Calculated properties

With r2SCAN meta-GGA, we obtain for orthorhombic La₇Sn₃N₂ [No. 65] a total magnetic moment per atom of 0.0 μ_B/atom.
With r2SCAN meta-GGA, we obtain for tetragonal Li₂ThPd₅ [No. 139] a total magnetic moment per atom of 0.0 μ_B/atom.
Calculations on tetragonal Ta₅Ge₂As [No. 140] with r²SCAN+rVV10 yield a total magnetic moment per atom of 0.0 μ_B/atom.
Calculations on Gd2B4O9 [P-1] with r2SCAN meta-GGA (remark: the magnetic order is undecided) yield a total magnetic moment per atom of 0.0 μ_B/atom.
With r²SCAN+rVV10, we obtain for wurtzite-stannite Cu₂HgSiS₄ a total magnetic moment per atom of 0.0 μ_B/atom.
With r2SCAN meta-GGA, we obtain for tetragonal NbMnPd₆ [No. 123] a total magnetic moment per atom of 0.0 μ_B/atom.
In experiments on FeRh6B3 (alloy, P63mc), the saturation moment per atom is 0.36 μB (magnetisation measurement). With r2SCAN meta-GGA, we obtain for monoclinic FeRh₆B₃ [No. 8] a total magnetic moment per atom of 0.5 μ_B/atom.
With r²SCAN+rVV10, we obtain for tetragonal Mg₂HgZnS₄ [No. 121] a total magnetic moment per atom of 0.0 μ_B/atom.